Calculated properties

crystal, space group, system, experiment, method, result
YAlPAs, "R3m, #160", -, -, r²SCAN, calculated density 3.431 g/cc; average nearest-neighbor distance ⟨dNN⟩ 2.523 Å; cell length a 4.180 Å; c-axis lattice parameter 42.57 Å; mean Y-site bond distance (CN = 4) 2.692 Å
RuRhCdSn, "F-43m, #216", -, -, r²SCAN, calculated density 11.13 g/cc; average nearest-neighbor distance ⟨dNN⟩ 2.762 Å; cell length a 6.380 Å; mean Cd-site bond distance (CN = 8) 2.762 Å
ScGe, "Cmcm, #63", -, "a = 4.007, b = 10.06, c = 3.762 Å (powder, diffraction, on the paper's own axes)", r²SCAN, calculated density 5.123 g/cc; average nearest-neighbor distance ⟨dNN⟩ 2.687 Å; cell length a 4.010 Å; b 10.09 Å; c-axis lattice parameter 3.768 Å; mean Sc-site bond distance (CN = 7) 2.858 Å
Sr2Sn4TeS5, "C2, #5", -, -, r²SCAN, calculated density 4.558 g/cc; average nearest-neighbor distance ⟨dNN⟩ 2.771 Å; cell length a 7.210 Å; b 13.29 Å; c-axis lattice parameter 7.541 Å; angle between the a and c axes of the conventional cell 109.0 °
CdHg2Be2Te5, R3m, -, -, r²SCAN, calculated density 6.447 g/cc; average nearest-neighbor distance ⟨dNN⟩ 2.627 Å; cell length a 4.359 Å; c-axis lattice parameter 54.92 Å; mean Be-site bond distance (CN = 4) 2.573 Å
B2AsP, Pmc21, -, -, r²SCAN, calculated density 4.193 g/cc; average nearest-neighbor distance ⟨dNN⟩ 1.984 Å; mean P–neighbor distance (4 nearest neighbors) 1.973 Å; mean As–neighbor distance (4 nearest neighbors) 2.062 Å
TaNb6Au, "Pm-3, #200", -, -, r²SCAN, calculated density 10.74 g/cc; average nearest-neighbor distance ⟨dNN⟩ 2.681 Å; cell length a 5.249 Å; mean Au-site bond distance (CN = 12) 2.941 Å
CdZn3SeS2Te, "Cm, #8", -, -, HSE, calculated density 4.958 g/cc; average nearest-neighbor distance ⟨dNN⟩ 2.461 Å; cell length a 15.19 Å; b 4.062 Å; c-axis lattice parameter 7.095 Å; angle between the a and c axes of the conventional cell 117.6 °
Cs3NbO2S2, "Imm2, #44", -, -, GGA-PBEsol, calculated density 3.439 g/cc; average nearest-neighbor distance ⟨dNN⟩ 2.402 Å; cell length a 6.608 Å; b 10.86 Å; c-axis lattice parameter 7.909 Å; mean Nb-site bond distance (CN = 2) 1.806 Å
CoNi5Mg2C2, "I4/mmm, #139", -, -, GGA-PBEsol, calculated density 6.610 g/cc; average nearest-neighbor distance ⟨dNN⟩ 2.031 Å; cell length a 5.352 Å; c-axis lattice parameter 7.456 Å; mean Co–neighbor distance (2 nearest neighbors) 1.851 Å; mean Ni–neighbor distance (2 nearest neighbors) 1.889 Å
TiMnRhGe, "F-43m, #216", "(001) biaxial strain, ε = +0.8%", -, HSE, calculated density 8.783 g/cc; average nearest-neighbor distance ⟨dNN⟩ 2.576 Å; smallest first-neighbour distance of germanium 2.576 Å; maximum first-shell Ge–neighbour separation r_max 2.576 Å; (001) out-of-plane strain -0.562 %
Au4Li, "I4/mmm, #139", -, -, r²SCAN, calculated density 15.87 g/cc; average nearest-neighbor distance ⟨dNN⟩ 2.776 Å; cell length a 2.805 Å; c-axis lattice parameter 21.13 Å; mean Li-site bond distance (CN = 12) 2.772 Å
TiGaAl, "P-6m2, #187", -, -, r²SCAN, calculated density 5.124 g/cc; average nearest-neighbor distance ⟨dNN⟩ 2.603 Å; cell length a 4.270 Å; c-axis lattice parameter 2.967 Å; mean Ti-site bond distance (CN = 14) 2.890 Å
K2Mg2AsP, "P2_1/m, #11", 2:2 superlattice, -, r²SCAN, calculated density 2.496 g/cc; average nearest-neighbor distance ⟨dNN⟩ 2.904 Å; cell length a 7.668 Å; b 4.493 Å; c-axis lattice parameter 8.986 Å; angle between the a and c axes of the conventional cell 90.03 °
CsCoSe2, C2/m, -, -, HSE, calculated density 6.133 g/cc; average nearest-neighbor distance ⟨dNN⟩ 2.715 Å; mean Cs–neighbor distance (6 nearest neighbors) 3.490 Å
MgHgO2, "P6_3/mmc, #194", -, -, r²SCAN, calculated density 7.984 g/cc; average nearest-neighbor distance ⟨dNN⟩ 2.025 Å; cell length a 3.196 Å; c-axis lattice parameter 12.08 Å; mean Mg-site bond distance (CN = 6) 2.110 Å